Calculated properties

SCAN+rVV10 run on HfZrSeTe3 (Cm, no. 8) finished: density of states within about 0.2 eV of the Fermi level = 0.145 states/eV per atom
MACE-MPA-0 (machine-learned potential) run on RbNa2H3 (Immm) finished: energy of formation = -0.23 eV/atom
HSE run on TaW2N3 (P3m1, no. 156), neutral W monovacancy (site 3 of 4), 48-atom cell, from the pure elements (remark: doubtful: it includes the strain energy of another functional's geometry) finished: defect formation energy = 0.28 eV
r²SCAN run on WMoC (Pca21, no. 29) finished: energy of formation = -0.11 eV/atom
HISS run on Ba4CaTe5, (11-20) thin film, about 10 Å thick ({110} on the underlying cubic axes) finished: computed band gap = 2.46 eV
GGA-PBEsol run on LaIrCoP2 (I-4m2) finished: density of states within about 0.4 eV of the Fermi level = 0.645 states/eV per atom, shear modulus (Hill average) = 52.88 GPa, Young's modulus (Hill average) = 140.2 GPa, elastic constant C11 = 251.6 GPa, elastic constant C12 = 119.2 GPa, elastic constant C13 = 92.34 GPa
GGA-PBEsol run on Li2AgPSe4 (I-42m, no. 121) finished: longitudinal speed of sound in a polycrystal = 3.379 km/s, transverse speed of sound in a polycrystal = 1.487 km/s, elastic Debye temperature = 176.7 K
HSE12 run on PbTe3 (P4/nmm), (100) surface, 11.2 Å film (remark: doubtful: it includes the strain energy of another functional's geometry) finished: surface energy = 0.17 J/m2
HSE run on Zr3Ti2Zn(110) slab (P4/mmm, no. 123), 6.4 Å film (remark: doubtful) finished: density of states within about 0.2 eV of the Fermi level = 1.016 states/eV per atom
HSE run on strontium dialuminate (C2/c, no. 15), In dopant on an Al site (site 1 of 2), 1 in 16 finished: computed widest gap near the Fermi level = 5.314 eV, computed gap between filled and empty levels = 5.314 eV; vs measured: SrAl4O7 (C2/c): optical gap 5.11 eV (powder, doped with 15% Dy3+, combustion synthesis, UV absorption)
GGA-PBEsol run on Ba3Sn2O7 (I4/mmm), Cr substituting for Sn, 1 in 4 finished: substitution energy = -0.17 eV
GGA-PBEsol run on elpasolite K2NaFeF6, neutral Na monovacancy, 40-atom cell, from the pure elements finished: defect formation energy = 4.46 eV
HSE run on In3Ga5P8 (Fmm2, no. 42) (remark: doubtful: it includes the strain energy of another functional's geometry) finished: energy of formation = -0.42 eV/atom
GGA-PBEsol run on H8CdCuO4Cl4 (P-1, no. 2) finished: lattice constant a = 3.985 Å, lattice constant b = 6.978 Å, lattice constant c = 8.425 Å
r²SCAN+rVV10 run on Mg2HgZn3Te6 (P3m1, no. 156), neutral antisite Zn on the Mg sublattice (site 2 of 2), 36-atom cell, from the pure elements finished: defect formation energy = 0.96 eV
HSE run on zircon scandium vanadate, Pd dopant on a vanadium site, 1 in 8 finished: computed gap between filled and empty levels = 1.824 eV, net spin moment of the cell = 1 μB, largest spin moment on one atom = 0.337 μB
GGA-PBEsol run on LuScC3N6 (R3, no. 146) finished: computed band gap = 3.15 eV
GGA-PBEsol run on Sc3Pd2Zn, (110) thin film, about 9 Å thick, with Cu for the outermost Pd finished: density of states within about 0.2 eV of the Fermi level = 0.975 states/eV per atom
HSE run on monoclinic nickel tungstate (remark: not the ground state) finished: computed widest gap near the Fermi level = 3.611 eV, computed gap between filled and empty levels = 3.611 eV, largest spin moment on one atom = 1.757 μB; vs measured: optical gap 3.0 eV (from a Tauc plot that assumes an indirect gap, at room temperature, by optical absorption, on a platelet of compacted powder), ordered moment 2.25 μB (single crystal, for Ni, single-crystal neutron diffraction)
optB88-vdW run on Mg3PtAl3Ge2 (P-62m), (10-10) surface, 17.5 Å film (remark: doubtful: it includes the strain energy of another functional's geometry) finished: surface energy = 0.93 J/m2
HSEsol run on Ta2VMo3(101) slab (P4/mmm, no. 123), 9.0 Å film (remark: doubtful: it includes the strain energy of another functional's geometry) finished: surface energy = 3.49 J/m2
r²SCAN run on Sc2Ti2CBi2 (I4/mmm), (001) surface, 7.4 Å film finished: work function = 3.05 eV
HISS run on CaRhSi (P4/nmm), (100) surface, 8.2 Å film finished: computed band gap = 0.00 eV
PBEsol+D3(BJ) run on Cs2Rb2Cd4Sb3As (I4mm, no. 107) finished: density of states within about 0.4 eV of the Fermi level = 0.124 states/eV per atom
PET-OMAD-S (machine-learned potential) run on Ta5VC3 (P3m1, no. 156), neutral Ta monovacancy (site 1 of 5), 36-atom cell, from the pure elements finished: defect formation energy = 4.57 eV
r²SCAN run on Ti3Au2In (P4/mmm, no. 123), neutral interstitial In, 24-atom cell, from the pure elements (remark: doubtful: two programs disagree under PBEsol) finished: defect formation energy = 3.58 eV
GGA-PBEsol run on BaSrPtGe (R3m, no. 160) finished: lowest optical phonon at the zone centre (negative if imaginary) = 66.37 cm⁻¹
r²SCAN run on Zr5In3 (Fmmm), (110) surface, 5.1 Å film finished: work function = 4.15 eV
GGA-PBEsol run on TiMoCo6 (P4/mmm) finished: lattice constant a = 3.534 Å, lattice constant c = 7.065 Å
r²SCAN+D3(BJ) run on majindeite (Mg2Mo3O8) (remark: doubtful: this method may have relaxed the cell to another structure than the given one) finished: energy of formation = -2.39 eV/atom
MACE-MPA-0+D3(BJ) (machine-learned potential) run on AlGaSb2O8 (Cm) finished: volume = 12.3 Å³/atom
MACE-MPA-0 (machine-learned potential) run on CdZn4O5 (I-4, no. 82) finished: bulk modulus = 118 GPa